crystal	symmetry	case	measured	theory	remark	result
InGaPAs	#6	-3% biaxial strain in the (100) plane	-	LDA	-	energy difference ΔE with respect to the unstrained lattice 21.68 meV atom⁻¹; mean in-plane stress σ∥ (positive = tensile) -5.111 GPa
wurtzite cadmium telluride	-	-1% biaxial strain in the (11-20) plane	unstrained CdTe (F-43m): volume 34.01 Å³/atom (diffraction)	bond-order (force field)	-	volume per atom 33.7 A^3/atom
In4Ga3BN8	#6	-	-	PBE	-	mh* (harmonic average over directions) 0.159 m_e
ferroelectric lithium niobate	-	-1% uniaxial strain along [11-20]	unstrained LiNbO3 (R3c): band gap 3.97 eV (optical absorption edge)	HSE06@PBE	-	calculated Eg 5.45 eV
InGaNSb	#160	-	-	r2SCAN+D3(BJ)	doubtful	mean carrier speed at the Fermi energy 5.488 10⁵ m/s
high-temperature lanthanum borate	-	-2% uniaxial strain along [001]	-	HSE06	-	calculated min. direct gap 6.478 eV
Cs2CdS2O6	#166	-	-	PBEsol	-	calculated density 4.669 g/cm³; ⟨dNN⟩ 1.898 Å; cell parameter a 5.634 Å; c-axis length 20.89 Å; average nearest-neighbor distance at the 3-coordinate S site 1.548 Å
NiCoPt2 intermetallic	#65	+1% biaxial strain in the (010) plane	-	PBEsol	-	cell parameter a 5.398 Å; b 7.140 Å; c-axis length 2.697 Å; calculated density 16.22 g/cm³; ⟨dNN⟩ 2.613 Å; smallest first-neighbour distance of nickel 2.613 Å
high quartz (silica)	-	-2% biaxial strain in the (0001) plane	SiO2 (amorphous): electron mass 0.5 m_e (film, tunnelling effective mass, thermally grown thin oxide, Fowler-Nordheim tunnelling)	PBE+D3(BJ)	-	me* 1.05 m_e
MoSeTe	P-3m1	-	-	HSE06@PBE	-	calculated Eg 0.93 eV
lithium beryllium phosphide (LiBeP)	#129	-	-	HSE06	-	calculated min. direct gap 2.327 eV
Ge6SSe2Te3	#12	-	-	vdW-DF-cx	-	formation enthalpy -0.21 eV per atom
AgInCl4	C2/m	-	-	PBEsol+D3(BJ)	doubtful: it includes the strain energy of another functional's geometry	formation enthalpy -0.96 eV per atom
Fe2Co3Ni3	P-4m2	-	-	MEAM (force field)	without LO-TO splitting	top zone-centre optical mode 301 1/cm
HfZrSi2O8	#6	on the lattice of HfZrTi2O8	-	PBE	-	⟨dNN⟩ 1.908 Å; average nearest-neighbor distance at the 6-coordinate Si site 1.932 Å
CrSb2	Pnnm	-	-	PBEsol	-	formation enthalpy 0.11 eV per atom
tin disulfide	-	freestanding sheet, -0.8% uniaxial strain along a shortest lattice vector	-	GLLB-SC	-	calculated Eg 2.72 eV
Ga4Sb3As	Cm	-	-	PBE	-	cell parameter a 16.00 Å; b 4.309 Å; c-axis length 7.441 Å; calculated density 5.257 g/cm³; ⟨dNN⟩ 2.597 Å; ∠(a, c) of the conventional cell 117.7 °
L12 LiAl3	-	+1.5% uniaxial strain along [111]	-	LDA	without LO-TO splitting	top zone-centre optical mode 383 1/cm
lead hafnium titanium oxide (Pb2HfTiO6)	#99	+0.75% biaxial strain in the (100) plane	-	PBE	doubtful	c-axis length 4.330 Å
Ru5Rh intermetallic	#25	+4.5% uniaxial strain along [100], other dimensions held	-	PBEsol	-	density of states within about 0.4 eV of the Fermi energy 0.987 states/eV per atom
In4Ga4Se6TeS	#38	-1% uniaxial strain along [010]	-	PET-OMAD-S (machine-learned potential)	-	energy difference ΔE with respect to the unstrained lattice 0.257 meV atom⁻¹; uniaxial normal stress (compression negative) -0.352 GPa
Mo3Ru3Al5 intermetallic	#8	-2.4% biaxial strain in the (001) plane	-	PBEsol	-	volume per atom 14.2 A^3/atom
AgCu intermetallic	#123	-	AgCu (amorphous): density 9.75 g/cm³ (metallic glass)	r²SCAN	-	calculated density 9.854 g/cm³; ⟨dNN⟩ 2.715 Å; smallest first-neighbour distance of silver 2.715 Å; d_max from Ag to its first coordination shell 2.774 Å
Ag2NiSn	Pmm2	-	-	RPBE	-	calculated Eg 0.00 eV
Ga3AlPBi3	#8	-	-	PET-OMAD-S (machine-learned potential)	without LO-TO splitting	top zone-centre optical mode 366 1/cm
ZrSi2NbN4	#65	-	-	PBE	-	density of states within about 0.2 eV of the Fermi energy 0.381 states/eV per atom
MoSSe	#164	+3% uniaxial strain along [0001]	-	PET-OMAD-S+D3(BJ) (machine-learned potential)	-	volume per atom 17.9 A^3/atom
scandium aluminate	#161	+3% biaxial strain in the (0001) plane, other dimensions held	-	PBE	-	⟨dNN⟩ 1.970 Å; smallest first-neighbour distance of scandium 2.128 Å; d_max from Sc to its first coordination shell 2.225 Å
Zr2CN	#123	-	-	MACE-MPA-0 (machine-learned potential)	-	lowest optical phonon frequency at Γ (imaginary shown as negative) 176.2 1/cm
gallium indium oxide (GaInO3)	#194	-	a = 3.31, c = 12.039 Å (database record of J. Inorg. Nucl. Chem. 30)	PBE	-	calculated density 6.450 g/cm³; ⟨dNN⟩ 2.015 Å; cell parameter a 3.365 Å; c-axis length 12.21 Å; average nearest-neighbor distance at the 5-coordinate Ga site 1.961 Å
Sn5Ge3O8	#8	at 0.5 GPa	-	r2SCAN+rVV10	doubtful: the cell's symmetry or starting geometry may have kept it from a lower structure	calculated min. direct gap 1.876 eV